PBE gives TaW (Cmmm) (+2% uniaxial strain along [010]) a D(E) averaged from about 0.2 eV below to about 0.2 eV above E_F of 0.737 states/eV per atom, a mean carrier speed at the Fermi energy of 6.484 10⁵ m/s, a strain-induced change in total energy of 4.871 meV per atom and a uniaxial stress (+ tensile, − compressive) of 4.608 GPa. LDA gives B1 aluminum nitride a Hill shear modulus of 242.8 GPa, a Young's modulus (Voigt–Reuss–Hill average) of 559.1 GPa, a second-order elastic constant C11 of 466.7 GPa, a second-order elastic constant C12 of 167.8 GPa and a second-order elastic constant C44 of 336.0 GPa. Experimentally, AlN (P63mc) has a shear modulus of 130 GPa and a Young's modulus of 330 GPa (substrate ceramic). WC predicts that Si2GeSn (R3m) has a ΔE_f of 0.11 eV/atom. PBE predicts that HfTiNbN3 (P3m1) (-1.6% biaxial strain in the (0001) plane) has a lattice strain Δd/d_0 of the (0001) planes of 1.582 %. PET-OMat-S (machine-learned potential) predicts that In3GaAs2Sb2 (Cm) (+1.2% biaxial strain in the (010) plane) has an average volume per atom of 31.9 Å^3/atom. CHGNet 0.3.0+D3(BJ) (machine-learned potential) predicts that PbZrO3 (Amm2) has an average volume per atom of 15.0 Å^3/atom. In the lab, it shows a volume of 14.36 Å³/atom (diffraction). HSE06 gives a 2D slab of ferrous chloride (on the lattice of MgCl2) a magnetic moment per atom of 1.33 μ_B/atom. PBEsol predicts that a 2D slab of Ba3SnO4 (+2% uniaxial strain along a shortest lattice vector, other dimensions held) (remark: doubtful) has a conduction band minimum below the vacuum level of 2.85 eV. PBE gives TaW6 (I4/mmm) (-1.5% biaxial strain in the (001) plane) a strain-induced change in total energy of 12.80 meV per atom and a mean in-plane normal stress in the tension-positive convention of -8.363 GPa. PBE predicts that CaSrHf2O6 (Amm2) has a theoretical E_g of 3.80 eV. PBE+D3(BJ) gives WMoS2Se2 (P-6m2) (-4.5% biaxial strain in the (0001) plane) an average volume per atom of 17.2 Å^3/atom. HSE06 gives TiZrO4 (Cmmm) a theoretical direct gap E_g,dir of 3.856 eV. Experimentally, TiZrO4 (alloy, Pbcn) has a band gap of 3.65 eV (diffuse reflectance at room temperature). PET-OMat-S (machine-learned potential) gives La2NiSiTe6 (P4/mmm) an average volume per atom of 29.1 Å^3/atom. PBEsol predicts that BaPbIrO4 (I4mm) has an average volume per atom of 14.5 Å^3/atom. PBEsol predicts that PdSeS (Pca21) has an a of 5.618 Å, a unit-cell parameter c of 5.710 Å, a volumetric mass density of 6.079 g/cm^3, a mean distance to the closest neighbouring atom of 2.277 Å, a d_min(Pd–first shell) of 2.326 Å and a longest Pd–X distance (X = first-shell neighbor) of 2.447 Å. PBE gives Ru5Si3 (Pbam) (-2.4% uniaxial strain along [001]) a D(E) averaged from about 0.4 eV below to about 0.4 eV above E_F of 0.696 states/eV per atom. PBEsol gives Al3Nb3N8 (P-6) (remark: doubtful: it includes the strain energy of another functional's geometry) a ΔE_f of -0.94 eV/atom. PBE gives Ta3NbN4 (Pmm2) a D(E) averaged from about 0.4 eV below to about 0.4 eV above E_F of 0.167 states/eV per atom. PBEsol gives W5Ge3 (P63/mcm) (+2.25% biaxial strain in the (0001) plane, other dimensions held) a D(E) averaged from about 0.4 eV below to about 0.4 eV above E_F of 0.738 states/eV per atom, a strain-induced change in total energy of 27.07 meV per atom and a mean in-plane normal stress in the tension-positive convention of 11.75 GPa. PBEsol predicts that Sc2GaAlO6 (P-6m2) has an a of 3.254 Å, a unit-cell parameter c of 11.61 Å, a volumetric mass density of 4.408 g/cm^3, a mean distance to the closest neighbouring atom of 1.939 Å, a d_min(Ga–first shell) of 1.879 Å and a longest Ga–X distance (X = first-shell neighbor) of 1.966 Å. r²SCAN predicts that In3AlN4 (Pc) (+2% biaxial strain in the (001) plane, other dimensions held) has a strain-induced change in total energy of 11.85 meV per atom and a mean in-plane normal stress in the tension-positive convention of 6.713 GPa. PBE predicts that GaScSi2O7 (C2) has a conduction-band effective mass of 0.62 m₀. SevenNet-l3i5 (machine-learned potential) predicts that Hg3Se2Te (Imm2) has a bulk elastic modulus of 40 GPa. r²SCAN predicts that vacancy-ordered double perovskite cesium tin(IV) chloride (remark: doubtful) has a harmonic mean of the directional hole effective masses of 1.881 m₀.